First-principles data

With PET-OMAD-S (machine-learned potential), we obtain for Li2TaO2 (lithium tantalum oxide) (space group #164) a mean atomic volume of 8.9 Å³/atom.

Calculations on the Fe-Co-Pt compound Fe5Co3Pt2 (space group #123) ((001)-plane biaxial strain: -3%) with GGA-PBEsol (remark: doubtful) yield an E(ε) − E(0) of 13.58 meV per atom.

With GGA-PBE, we obtain for V12AlGe3 (vanadium aluminum germanide) (space group #47) a formation energy per atom of -0.28 eV/atom.

With GGA-PBEsol, we obtain for CoP4 (space group Immm) (remark: without LO-TO splitting) a top zone-centre optical mode of 364 cm⁻¹.

With GW (G0W0 from PBEsol), we obtain for NbNaO2S (space group #123) (under 20 GPa) a calculated energy band gap of 1.55 eV.

Calculations on TaNbN2 (space group P-6m2) with WC yield a mean atomic volume of 10.7 Å³/atom.

With PBE+D3(BJ), we obtain for BeCl2 (beryllium chloride) (space group #164) (uniaxially strained by +1.6% along [1-100], zero transverse strain) a calculated energy band gap of 5.78 eV.

With HSE06@PBE, we obtain for a sheet of Sb2Te3 an E_vac − E_VBM of 5.19 eV.

With GGA-PBEsol, we obtain for ordered Co3As0.5P0.5 (space group #5) ((010)-plane biaxial strain: -0.5%) a mean atomic volume of 10.8 Å³/atom.

With GGA-PBEsol, we obtain for corundum-type Ga2O3 (under uniaxial strain of +1.5% in the [1-100] direction) (remark: doubtful) a directionally averaged hole effective mass (harmonic mean) of 1.380 m_e.

Calculations on BaFe2SnO6 (space group P4/mmm) (at 1.5 GPa) with LDA+U yield a magnetic moment per atom of 0.81 μB per atom.

Calculations on KScZr2O6 (space group I-42m) with GGA-PBEsol yield a directionally averaged hole effective mass (harmonic mean) of 1.242 m_e.

Experimentally, unstrained Ta2O5 (Amm2) has a band gap of 4.0 eV (powder, diffuse reflectance). With HSE06@PBE, we obtain for Ta2O5 (tantalum oxide) (space group #65) (under uniaxial strain of -1% in the [010] direction) a calculated minimum direct band gap of 4.472 eV.

In experiments on ZrH2 (I4/mmm), the formation enthalpy is -40.4 kcal/mol (single crystal, 298.15 K). Calculations on ε-ZrH2 (space group #139) with r²SCAN yield a formation energy per atom of -0.64 eV/atom.

With GGA-PBE, we obtain for the Tm-Cr-Co compound Tm2Cr15Co2 (space group #166) a mean atomic volume of 13.3 Å³/atom.

Calculations on the Fe-Mn-Pd-Ni compound FeMnPdNi (space group #47) with GGA-PBE yield a mean atomic volume of 13.1 Å³/atom.